Crystal  Space group  System  Method  Result  expt.
sudburyite (palladium antimonide)  -  -  optB88-vdW  density of states within about 0.2 eV of the Fermi energy 0.466 states/eV per atom; mean Fermi velocity ⟨v$_F$⟩ 8.144 10⁵ m/s  -
AgCuAl  P3m1  -  LDA  density of states within about 0.2 eV of the Fermi energy 0.293 states/eV per atom; mean Fermi velocity ⟨v$_F$⟩ 9.460 10⁵ m/s; unscreened plasma energy averaged over polarisation directions 7.801 eV; basal-plane Drude plasma energy ħω_p 7.521 eV; bare c-axis plasma frequency ω$_p$,c 8.332 eV; direction-averaged resistivity scaling figure of merit (ρ$_{0λ}$) 8.841 10⁻¹⁶ Ω m²  -
TaNbN2  P4/mmm  -  r²SCAN  density of states within about 0.2 eV of the Fermi energy 0.454 states/eV per atom; unscreened plasma energy averaged over polarisation directions 10.21 eV; basal-plane Drude plasma energy ħω_p 10.40 eV; bare c-axis plasma frequency ω$_p$,c 9.801 eV; direction-averaged resistivity scaling figure of merit (ρ$_{0λ}$) 4.854 10⁻¹⁶ Ω m²; bulk resistivity × MFP, basal plane 4.713 10⁻¹⁶ Ω m²  -
CsCl-type OsSi  -  -  PBEsol  density of states within about 0.2 eV of the Fermi energy 0.131 states/eV per atom; Hill shear modulus 141.8 GPa; Young's modulus E in the Hill approximation 369.4 GPa; elastic stiffness coefficient c$_{11}$ 616.7 GPa; elastic stiffness coefficient c$_{12}$ 159.0 GPa; elastic stiffness coefficient c$_{44}$ 101.9 GPa  -
GeSnSr  P$\bar{6}$m2  at the lattice parameters of SrAlGe  PBE  density of states within about 0.2 eV of the Fermi energy 0.566 states/eV per atom; mean Fermi velocity ⟨v$_F$⟩ 6.528 10⁵ m/s  -
Cu$_2$Ir  I4/mmm  -  r²SCAN  density of states within about 0.2 eV of the Fermi energy 0.830 states/eV per atom; mean Fermi velocity ⟨v$_F$⟩ 3.939 10⁵ m/s; unscreened plasma energy averaged over polarisation directions 6.688 eV; basal-plane Drude plasma energy ħω_p 7.752 eV; bare c-axis plasma frequency ω$_p$,c 3.741 eV; direction-averaged resistivity scaling figure of merit (ρ$_{0λ}$) 6.963 10⁻¹⁶ Ω m²  -
Li  Im-3m  -2.25% biaxial strain in the (111) plane  r²SCAN  density of states within about 0.2 eV of the Fermi energy 0.438 states/eV per atom; mean Fermi velocity ⟨v$_F$⟩ 9.215 10⁵ m/s; unscreened plasma energy averaged over polarisation directions 7.033 eV; basal-plane Drude plasma energy ħω_p 7.075 eV; bare c-axis plasma frequency ω$_p$,c 6.947 eV; direction-averaged resistivity scaling figure of merit (ρ$_{0λ}$) 9.448 10⁻¹⁶ Ω m²  unstrained Li (Im-3m): plasma energy = 6.4 eV (Drude fit to optical data), plasma energy = 6.4 eV (by fitting optical data)
AlB2-type vanadium diboride  P6/mmm  -0.75% uniaxial strain parallel to [11$\bar{2}$0]  r²SCAN  density of states within about 0.2 eV of the Fermi energy 0.380 states/eV per atom; mean Fermi velocity ⟨v$_F$⟩ 5.118 10⁵ m/s; unscreened plasma energy averaged over polarisation directions 6.183 eV; direction-averaged resistivity scaling figure of merit (ρ$_{0λ}$) 7.189 10⁻¹⁶ Ω m²; strain-induced change in total energy 0.905 meV per atom; σ$_{uniaxial}$ (tensile > 0) -5.090 GPa  -
nickeline (nickel arsenide)  P6$_3$/mmc  -1.5% uniaxial strain parallel to [0001]  optB88-vdW  density of states within about 0.2 eV of the Fermi energy 0.629 states/eV per atom; mean Fermi velocity ⟨v$_F$⟩ 5.372 10⁵ m/s; strain-induced change in total energy 1.776 meV per atom; σ$_{uniaxial}$ (tensile > 0) -2.361 GPa  -
TaSiGe2  R-3m  -  PBEsol  density of states within about 0.2 eV of the Fermi energy 0.423 states/eV per atom; mean Fermi velocity ⟨v$_F$⟩ 5.995 10⁵ m/s; Hill shear modulus 52.24 GPa; Young's modulus E in the Hill approximation 136.1 GPa; elastic stiffness coefficient c$_{11}$ 156.8 GPa; elastic stiffness coefficient c$_{12}$ 60.60 GPa  -
rutile-type ruthenium dioxide  -  (001) biaxial strain, ε = -1.5%  PBEsol  density of states within about 0.2 eV of the Fermi energy 0.527 states/eV per atom; unscreened plasma energy averaged over polarisation directions 3.614 eV; basal-plane Drude plasma energy ħω_p 3.641 eV; bare c-axis plasma frequency ω$_p$,c 3.559 eV; direction-averaged resistivity scaling figure of merit (ρ$_{0λ}$) 12.06 10⁻¹⁶ Ω m²; bulk resistivity × MFP, basal plane 12.24 10⁻¹⁶ Ω m²  unstrained RuO2 (P42/mnm): plasma energy = 5.22 eV (Drude term of Drude-Lorentz fit, bulk), plasma energy = 3.16 eV (in the basal plane, reflectivity)
AuIn$_2$  Fm$\bar{3}$m  at 8 GPa  r²SCAN  density of states within about 0.2 eV of the Fermi energy 0.275 states/eV per atom; mean Fermi velocity ⟨v$_F$⟩ 13.37 10⁵ m/s; unscreened plasma energy averaged over polarisation directions 8.002 eV; direction-averaged resistivity scaling figure of merit (ρ$_{0λ}$) 11.23 10⁻¹⁶ Ω m²  -
epsilon-dititanium nitride  -  +2.4% uniaxial strain parallel to [110]  PBE  density of states within about 0.2 eV of the Fermi energy 0.487 states/eV per atom  -
CSiVZr  P4/mmm  at the lattice parameters of HfZrCSi  PBE  density of states within about 0.2 eV of the Fermi energy 0.723 states/eV per atom; mean Fermi velocity ⟨v$_F$⟩ 2.840 10⁵ m/s; largest on-site spin moment 0.000 μ_B; spin polarization ratio near the Fermi energy 19.86 %  -
fcc silver  -  +3% shear, axes [001] and [110]  PBE  density of states within about 0.2 eV of the Fermi energy 0.274 states/eV per atom; mean Fermi velocity ⟨v$_F$⟩ 13.91 10⁵ m/s; unscreened plasma energy averaged over polarisation directions 8.972 eV; direction-averaged resistivity scaling figure of merit (ρ$_{0λ}$) 8.729 10⁻¹⁶ Ω m²; τ 0.650 GPa  unstrained Ag (Fm-3m): plasma energy = 9.2 eV (Drude fit with constant interband permittivity)
D022 Ga$_3$Ta  -  -  LDA  density of states within about 0.2 eV of the Fermi energy 0.181 states/eV per atom  -
Heusler AlCu$_2$Zr  -  -  r²SCAN  density of states within about 0.2 eV of the Fermi energy 0.295 states/eV per atom; mean Fermi velocity ⟨v$_F$⟩ 7.592 10⁵ m/s; Hill shear modulus 54.23 GPa; Young's modulus E in the Hill approximation 144.2 GPa; elastic stiffness coefficient c$_{11}$ 189.6 GPa; elastic stiffness coefficient c$_{12}$ 116.1 GPa  -
Mo$_3$Ta  Cmmm  -  PBE  density of states within about 0.2 eV of the Fermi energy 0.468 states/eV per atom; mean Fermi velocity ⟨v$_F$⟩ 6.788 10⁵ m/s  -
Ag$_2$Si$_2$Sr  I4/mmm  -  r²SCAN  density of states within about 0.2 eV of the Fermi energy 0.280 states/eV per atom  -
IrNb$_3$  Pm$\bar{3}$n  -  PBE  density of states within about 0.2 eV of the Fermi energy 0.666 states/eV per atom  -
CSVW  R3m  -  r²SCAN  density of states within about 0.2 eV of the Fermi energy 0.690 states/eV per atom; mean Fermi velocity ⟨v$_F$⟩ 3.636 10⁵ m/s; unscreened plasma energy averaged over polarisation directions 4.878 eV; basal-plane Drude plasma energy ħω_p 5.183 eV; direction-averaged resistivity scaling figure of merit (ρ$_{0λ}$) 9.115 10⁻¹⁶ Ω m²; bulk resistivity × MFP, basal plane 8.035 10⁻¹⁶ Ω m²  -
TiTaGe2  R-3m  -  LDA  density of states within about 0.2 eV of the Fermi energy 0.600 states/eV per atom; mean Fermi velocity ⟨v$_F$⟩ 4.028 10⁵ m/s  -
face-centered cubic potassium  -  -  r²SCAN  density of states within about 0.2 eV of the Fermi energy 0.730 states/eV per atom; mean Fermi velocity ⟨v$_F$⟩ 8.622 10⁵ m/s; Hill shear modulus 1.16 GPa; Young's modulus E in the Hill approximation 3.13 GPa; elastic stiffness coefficient c$_{11}$ 3.82 GPa; elastic stiffness coefficient c$_{12}$ 3.24 GPa  K (bcc, Im-3m): shear modulus = 1.3 GPa, Young's modulus = 3.53 GPa
D022 niobium trialuminide  -  +2% uniaxial strain parallel to [110]  PBEsol  density of states within about 0.2 eV of the Fermi energy 0.134 states/eV per atom; unscreened plasma energy averaged over polarisation directions 1.604 eV; direction-averaged resistivity scaling figure of merit (ρ$_{0λ}$) 70.38 10⁻¹⁶ Ω m²; strain-induced change in total energy 5.750 meV per atom; σ$_{uniaxial}$ (tensile > 0) 5.724 GPa  -